DFT results

| crystal | symmetry | method | modulus of rigidity [GPa] | Young's modulus E [GPa] | expt. |
|---|---|---|---|---|---|
| intermetallic TiTa3 | Amm2 | r²SCAN | 53 | 146 | - |
| Sc6ZnTe2 (scandium zinc telluride) | P-62m | r²SCAN | 48 | 119 | - |
| CaPd2Si (calcium palladium silicide) | Pnma | r²SCAN | 42 | 111 | - |
| ZrSrNaSbO6 | F-43m | r²SCAN | 103 | 257 | - |
| Ra3Al3N5 (radium aluminum nitride) | C2/c | r²SCAN | 28 | 76 | - |
| intermetallic ScRu3Al2 | Cmmm | GGA-PBEsol | 81 | 212 | - |
| Fe5Pt | Cmmm | r²SCAN | 84 | 219 | - |
| CoRu6Si | P4/mmm | r²SCAN | 120 | 316 | - |
| beta-diniobium nitride | - | r2SCAN+rVV10 | 138 | 355 | - |
| BaHgS2 | Pmc21 | r²SCAN | 18 | 48 | - |
| CdNbO3Cl | Pnma | r2SCAN+rVV10 | 26 | 70 | - |
| Cd2TeSe | R3m | r2SCAN+rVV10 | 14 | 38 | - |
| NaP2 (sodium phosphide) | C2/m | r²SCAN | 19 | 48 | - |
| ordered Hf1.5Ti0.5InC | P3m1 | r²SCAN | 101 | 244 | - |
| La3IrSn | Pnma | r²SCAN | 13 | 35 | - |
| intermetallic Pd5Pt2 | C2/m | r2SCAN+rVV10 | 61 | 167 | - |
| Bi3Sb2Te2 | C2/m | r2SCAN+rVV10 | 13 | 34 | - |
| Sc5HfN6 (scandium hafnium nitride) | C2/m | r²SCAN | 177 | 421 | - |
| ordered ZnSn0.5Ge0.5N2 | I-4 | r²SCAN | 83 | 215 | - |
| Nb2PdTe6 | C2/m | r2SCAN+rVV10 | 17 | 43 | - |
| low cristobalite (silica) | - | r²SCAN | 43 | 65 | shear modulus 39.1 GPa (single crystal, Brillouin scattering), Young's modulus 65 GPa (low cristobalite, 296 K) |
| IrSb2 (iridium antimonide) | P21/c | r2SCAN+rVV10 | 84 | 209 | - |
| Ni2GaO4 | Fd-3m | r²SCAN | 53 | 148 | - |
| K4ZnW3O12 (potassium zinc tungsten oxide) | P-1 | r²SCAN | 14 | 36 | - |